monoclinic ordered Ge0.5Si0.5O2 (space group P21/c, #14), point defect V_Si^{×}, 36-atom supercell | DFT-PBEsol (remark: doubtful: the moment doesn't fit the electron count, so bands are partly filled on this k-mesh) | total spin magnetic moment of the cell: 3.401 Bohr magnetons | largest on-site spin moment: 0.375 Bohr magnetons
zinc-blende AlP (space group F-43m, #216) | DFT (r2SCAN) | calculated widest band gap in the vicinity of the Fermi level: 1.925 eV | calculated occupied-unoccupied gap: 1.925 eV [measured: band gap 2.45 eV (zincblende, 298 K, indirect)]
monoclinic NbW2S6 (space group Cm, #8), two-dimensional (2D) nanosheet, layer count 2 | rev-vdW-DF2 | DOS near E_F (about ±0.2 eV): 0.365 states/eV per atom
hexagonal BN (space group P-6m2, #187), two-dimensional (2D) nanosheet, layer count 4 | GLLB-SC | calculated min. direct gap: 7.561 eV [measured: BN (hexagonal (layered), P63/mmc): smallest direct gap 6.42 eV (film, 300 K, photocurrent excitation spectroscopy)]
monoclinic Ag5PS4ICl (space group Pm, #6) | PET-MAD-S 1.6 (machine-learned potential) | excess enthalpy over a mechanical mixture of Amm2 Ag5PS4I2 and Amm2 Ag5PS4Cl2: -3.997 meV atom⁻¹
trigonal Cd2ZnSeTe2 (space group P3m1, #156), (11-20) surface, film 6.6 angstroms in thickness | DFT-PBEsol | average nearest-neighbour interatomic distance: 2.600 angstrom | slab thickness d between the centres of the outermost atoms: 5.043 angstrom | minimum atomic pair distance r_min: 2.575 angstrom
chalcopyrite CuAlSe2 (space group I-42d) | DFT-PBEsol | formation energy per atom: -0.6 eV atom⁻¹
cubic ZrPtGe (space group F-43m, #216), point defect Ti_Zr, 1 of 8 replaced | DFT-PBEsol | unit cell dimension a: 6.108 angstrom | doped-site bond distance d_avg, averaged over the 4 nearest neighbours: 2.579 angstrom | change in cell volume per atom: -1.229 %
tetragonal CaWO4 (space group I41/a, #88), (001) surface, film 5.8 angstroms in thickness | DFT-PBE | average nearest-neighbour interatomic distance: 1.892 angstrom | slab thickness d between the centres of the outermost atoms: 4.732 angstrom | minimum atomic pair distance r_min: 1.779 angstrom
tetragonal Zr4CAs4 (space group I4/mmm, #139) | PET-OMat-S (machine-learned potential) | elastic stiffness coefficient c11: 128.1 GPa | elastic stiffness coefficient c12: 73.93 GPa | elastic stiffness coefficient c13: 55.48 GPa | elastic stiffness coefficient c33: 104.7 GPa | elastic stiffness coefficient c44: -0.58 GPa
rhombohedral Al2NP (space group R3m, #160), point defect O_i^{×}, biaxially strained by -1.5% in the (0001) plane (ordered-cell indices), supercell of 28 atoms, chemical potentials of the pure elements | DFT-PBE (remark: doubtful: it includes the strain energy of another functional's geometry) | energy of formation: -1.8 eV
HfSe2, neutral Hf vacancy in a sheet, 36-atom cell | DFT (r2SCAN) (remark: doubtful: the moment doesn't fit the electron count, so bands are partly filled on this k-mesh) | total spin magnetic moment of the cell: 2.999 Bohr magnetons | largest on-site spin moment: 0.275 Bohr magnetons
trigonal HgSnNP (space group P3m1, #156) | PET-MAD-S 1.6 (machine-learned potential) | elastic stiffness coefficient c44: 15.06 GPa | ν_H: 0.339 | v_L (polycrystal): 3.823 km s⁻¹ | isotropic aggregate V_S: 1.888 km s⁻¹ | Debye temperature from elastic constants: 228.5 K
orthorhombic ordered Sn0.5Si0.5O2 (space group Cmmm, #65) | HSE06@PBE | calculated energy gap: 4.3 eV
rhombohedral MgCuO3 (space group R-3, #148), (0001) surface, film 9.1 angstroms in thickness | DFT (r2SCAN) | largest on-site spin moment: 0.903 Bohr magnetons
orthorhombic TaNbO5 (space group Pmn21, #31), (100) surface, film 7.7 angstroms in thickness | revTPSS | conduction band minimum below the vacuum level: 3.9 eV